We ran LDA on an isolated sheet of I and found that its calculated bandgap energy is 0.0 eV.

When trigonal lutetium yttrium indium oxide LuYIn2O6 (P3m1) (at 9 GPa) is calculated with rSCAN, the calculated bandgap energy is 2.4 eV.

As measured, Li2PdO2 (Immm) has a volume of 10.41 Å³/atom (diffraction). When orthorhombic lithium palladium oxide Li2PdO2 (Immm) is calculated with GGA-PBEsol, the cell volume per atom is 10 Å^3/atom.

When unstrained FeAsS (P21/c) is measured, the volume is 14.62 Å³/atom (diffraction). We ran LDA on monoclinic FeAsS (P21/c) (-1.5% biaxial strain in the (100) plane) (remark: doubtful) and found that its cell volume per atom is 13 Å^3/atom.